Calculated properties

Calculations on NbMo [No. 141] with DFT (PBE) yield a calculated VBM–CBM gap of 0.0 eV.

Experiment gives BeS (F-43m) a band gap of 5.5 eV. Calculations on B3 beryllium sulfide with GW (G0W0 from PBE) yield a calculated VBM–CBM gap of 4.4 eV.

Calculations on ordered W0.6Mo0.4 [No. 69] with optB88-vdW yield a calculated VBM–CBM gap of 0.0 eV.

Calculations on InAlO3 [R3c] with DFT (PBE) yield a calculated VBM–CBM gap of 2.1 eV.

With optB88-vdW, we obtain for the (10-10) surface of Ta2NbC3 [P-3m1] (5.5 Å film) a calculated VBM–CBM gap of 0.0 eV.

Calculations on a TaMoCN(11-20) slab [No. 156] (8.7 Å film) with DFT (PBEsol) yield a calculated VBM–CBM gap of 0.0 eV.

With HSE03, we obtain for a two-dimensional crystal of WMoSe3S a calculated VBM–CBM gap of 2.0 eV.

Measurements on MgSnO3 (phase not stated) find an optical gap of 3.38 eV (film, direct allowed, spray-deposited from 1:1 Mg:Sn solution, annealed at 500 C, Tauc plot). With HSE06@PBE, we obtain for an ilmenite-type magnesium metastannate(0001) slab (4.7 Å film) a calculated VBM–CBM gap of 4.7 eV.

With DFT-LDA, we obtain for ordered Na0.25Li1.75O [No. 215] a calculated VBM–CBM gap of 4.9 eV.

In experiments on bulk HfO2 (phase not stated), the band gap is 5.8 eV. Calculations on an anatase hafnia(001) slab [No. 141] (13.1 Å film) with HSE06@PBE yield a calculated VBM–CBM gap of 5.4 eV.

Calculations on a (010) slab of sinoite (disilicon dinitride oxide) (5.5 Å film) with DFT (PBE) yield a calculated VBM–CBM gap of 2.6 eV.

Experiment gives Si (Fd-3m) a band gap of 1.12 eV (diamond cubic, 300 K, absorptance spectroscopy with Tauc analysis). With optB86b-vdW, we obtain for diamond cubic Si [Fd-3m] a calculated VBM–CBM gap of 0.6 eV.

Calculations on ordered Hf0.5Zr0.5C [No. 166] with PW91 yield a calculated VBM–CBM gap of 0.0 eV.

Experiment gives Mg3Bi2 (amorphous) an optical gap of 0.26 eV (film, 85 K, as deposited, unannealed, optical absorption). With DFT (PBEsol), we obtain for an alpha-magnesium bismuthide(11-20) slab [No. 164] (4.7 Å film) a calculated VBM–CBM gap of 0.9 eV.

Calculations on a two-dimensional crystal of Cd2I2BrCl with r2SCAN meta-GGA yield a calculated VBM–CBM gap of 3.0 eV.

With HSE06 hybrid DFT, we obtain for a hexagonal-diamond germanium(10-10) slab (13.9 Å film, hydrogen-capped) a calculated VBM–CBM gap of 1.2 eV.